Calculated properties

orthorhombic HfSn2GeO8 (No. 47), biaxial ε∥ = -1.6%, (100) plane by PBE => calculated band gap 1.23 eV
rhombohedral Cd4Rh2HgSi (No. 160) by PET-OMAD-S (machine-learned potential) => lowest optical phonon at the zone centre (negative if imaginary) 40.34 cm⁻¹
trigonal MoReS2Te2 (No. 156) by PBE+D3(BJ) => lattice constant a 3.282 Å, lattice constant c 12.87 Å, density 8.315 g/cm³, mean distance to the nearest neighbour 2.505 Å, shortest distance from Re to its first shell of neighbours 2.362 Å, longest distance from Re to its first shell of neighbours 2.362 Å
AsTe (Fm-3m) by r²SCAN (remark: doubtful) => density of states within about 0.2 eV of the Fermi level 0.494 states/eV per atom, mean Fermi velocity 15.36 10⁵ m/s
monoclinic VPt2Se4Te2 (No. 12) by PBE+D3(BJ) => volume 21.6 Å³/atom
romarchite (SnO), +2% (001) biaxial strain, out-of-plane dimension fixed by PBE+D3(BJ) => energy relative to the unstrained cell 6.667 meV/atom, mean in-plane stress, positive in tension 3.253 GPa
rhombohedral La2NiZnO6 (No. 148) by PBE => energy of formation -2.24 eV/atom
BN (F-43m) by LDA => hole mass (harmonic mean over directions) 0.527 m_e
hexagonal MoB2 (No. 194) by MACE-MPA-0 (machine-learned potential) => bulk modulus 339 GPa; vs experimental value: MoB2 (R-3m): bulk modulus = 314 GPa (powder, synchrotron XRD in diamond anvil cell to 24.1 GPa)
trigonal Hf6CN5 (No. 164) by r²SCAN => lattice constant a 3.209 Å, lattice constant c 15.67 Å, density 13.70 g/cm³, mean distance to the nearest neighbour 2.256 Å, shortest distance from Hf to its first shell of neighbours 2.248 Å, longest distance from Hf to its first shell of neighbours 2.310 Å
TiTaNi2Si4 (P2/m) by PBE => mean distance from the Ta site to its 10 nearest neighbours 2.697 Å
orthorhombic LiSbSe2 (No. 67) by HSEsol => calculated band gap 0.00 eV
TiSe2, 2D form by PBEsol => mean distance to the nearest neighbour 2.532 Å, height between the outermost atoms 3.111 Å, lattice constant a 3.461 Å, mean distance from the Ti site to its 6 nearest neighbours 2.532 Å
ordered WTiS0.5Te3.5, 2D form by LDA => calculated band gap 0.00 eV
rhombohedral Sc2YAlO6 (No. 146) by MACE-MPA-0 (machine-learned potential) => volume 11.8 Å³/atom
trigonal ZrSi3O8 (No. 143), uniaxial strain ε = +1.6% along [0001] by GLLB-SC => calculated band gap 8.77 eV